[PBE+U] Sr3Mg2Eu2P6 in No. 55: net magnetization = 1.00 μB per atom
[r2SCAN] AuGaSSe in No. 156, in the AuAlSSe lattice: N(E) within ~0.2 eV of EF = 0.183 states/eV per atom, ⟨vF⟩ = 2.725 10⁵ m/s
[PBEsol] PbTiO2Te in No. 107, pressurized to 20 GPa: N(E) within ~0.2 eV of EF = 0.264 states/eV per atom
[PBEsol] TiPtNi2Si8 in No. 65: cell volume per atom = 14.5 Å^3/atom
[PBEsol] CoPt2Ni in No. 47: N(E) within ~0.2 eV of EF = 1.177 states/eV per atom, ⟨vF⟩ = 3.151 10⁵ m/s, DOS spin polarization near EF = -47.57 %, largest local magnetic moment (spin contribution) = 1.885 μB
[rigid-ion Morse (force field)] GeSnO4 in Cmmm, -3% uniaxial strain along [010]: cell volume per atom = 10.4 Å^3/atom
[PET-OMat-S (machine-learned potential)] HgMnAl4Se8 in No. 216 (remark: not the ground state): bulk modulus B0 = 64 GPa
[PBEsol] ZnCd5Se5Te in Cm: average distance from the Zn site to its 4 nearest neighbors = 2.478 angstrom
[HSE06@PBE] GaAsP2S6 in No. 4, in the GaAsP2Se6 lattice: calculated Eg = 1.68 eV
[Stillinger-Weber (force field)] ordered CdS0.5Te0.5 in No. 156, (0001) plane strained biaxially by -0.75%: cell volume per atom = 28.8 Å^3/atom
[PBE] Sc2Fe3Si in No. 194: a-axis length = 4.986 angstrom, lattice parameter c = 7.877 angstrom; vs expt.: a = 4.962, c = 8.079 Å (Mg2Cu3Si type, X-ray diffraction)
[PBEsol] HgIn in No. 166, (0001) plane strained biaxially by +2.4%: cell volume per atom = 25.1 Å^3/atom; vs expt.: unstrained HgIn (R-3m): volume 24.34 Å³/atom (diffraction)
[PBEsol] Mn4GaAlC2 in P-6m2: cell volume per atom = 10.7 Å^3/atom
[PBE] Cd7S5Se2 in R3m, -3% biaxial strain in the (0001) plane: a-axis length = 4.122 angstrom, lattice parameter c = 74.79 angstrom, mass density = 5.002 g cm⁻³, mean nearest-neighbour distance = 2.568 angstrom, d_min(Cd–first shell) = 2.548 angstrom, d_max from Cd to its first coordination shell = 2.666 angstrom
[HSEsol] ordered Ga0.75Al0.25As in No. 156: calculated Eg = 1.37 eV; vs expt.: Ga0.75Al0.25As (alloy, F-43m): band gap 1.81 eV (film, 300 K, direct, reflectivity)
[PBE] anatase hafnium dioxide in No. 141 (remark: without LO-TO splitting): highest Γ-point phonon frequency = 636 cm^-1; vs expt.: HfO2 (P21/c): highest zone-centre phonon 773 cm⁻¹ (Raman scattering)
[HSE06] Li2Co3VO8 in No. 166 (remark: doubtful: the step to a band edge, which was taken from another method's bands, may not hold here): calculated Eg = 2.10 eV
[GFN1-xTB (tight binding)] β-tin elemental silicon in No. 141, uniaxial strain ε = +2.4% along [110] (remark: without LO-TO splitting): highest Γ-point phonon frequency = 278 cm^-1; vs expt.: unstrained Si (diamond, Fd-3m): highest zone-centre phonon 520.2 cm⁻¹ (single crystal, 298 K, Raman scattering)
[PBEsol] CrNbCN in No. 160: N(E) within ~0.2 eV of EF = 0.352 states/eV per atom, ⟨vF⟩ = 3.648 10⁵ m/s, DOS spin polarization near EF = -8.34 %, largest local magnetic moment (spin contribution) = 1.758 μB
[PET-OMat-S (machine-learned potential)] ThRu2Ge2 in No. 139, uniaxial strain ε = +1.6% along [110]: strain energy per atom = 3.426 meV atom⁻¹, uniaxial stress (+ tensile, − compressive) = 3.636 GPa
[SevenNet-l3i5 (machine-learned potential)] CdHgSeTe in P3m1, -2% biaxial strain in the (0001) plane: strain energy per atom = 5.399 meV atom⁻¹, average in-plane stress (tensile positive) = -1.306 GPa
[r2SCAN] Na2O (sodium monoxide) in No. 62: energy difference ΔE with respect to the P63/mmc phase = -91.48 meV atom⁻¹
[r2SCAN] LiAg2FeF6 in No. 14: largest local magnetic moment (spin contribution) = 4.280 μB
[LDA] AgGaSeS in I212121: cell volume per atom = 22.0 Å^3/atom